DFT results

Crystal & Space group & Case & Theory & Result & observed \\
\hline
HfNb3Si4 & Pm & - & PBE & density 7.417 g/cm³; mean distance to the nearest neighbour 2.531 Å; lattice constant a 5.101 Å; lattice constant b 3.767 Å; lattice constant c 6.637 Å; β of the conventional cell 90.54 ° & - \\
CoCa2Si2O7 & P-42_1m & - & PBE+U & lattice constant a 7.898 Å; lattice constant c 5.064 Å & a = 7.826, c = 5.015 Å (diffraction) \\
T′-neodymium copper oxide & - & - & PBE & net magnetic moment 0.81 μB/atom & - \\
MgCdZn2Se4 & Pm & - & PET-OMAD-S (machine-learned potential) & volume 24.7 Å³/atom & - \\
diniobium pentoxide & I4/mmm & at 7.5 GPa & PET-OMat-S (machine-learned potential) & volume 18.6 Å³/atom & Nb2O5 (C2/c) at ambient pressure: volume = 11.91 Å³/atom (diffraction) \\
CuLi2TlO2 & I4mm & - & PBEsol & density 7.029 g/cm³; mean distance to the nearest neighbour 2.035 Å; lattice constant a 3.865 Å; lattice constant c 9.924 Å; mean distance from the Tl site to its 13 nearest neighbours 2.923 Å & - \\
Nb5C6 & P6_3/mcm & lattice parameters set to Nb5N6 values & PBE & mean distance to the nearest neighbour 2.159 Å; mean distance from the C site to its 5 nearest neighbours 2.168 Å & - \\
rock-salt caesium bromide & Fm-3m & ε_biax = -3% in the (001) plane & PBE+D4 & lowest optical phonon at the zone centre (negative if imaginary) 62.71 cm⁻¹ & - \\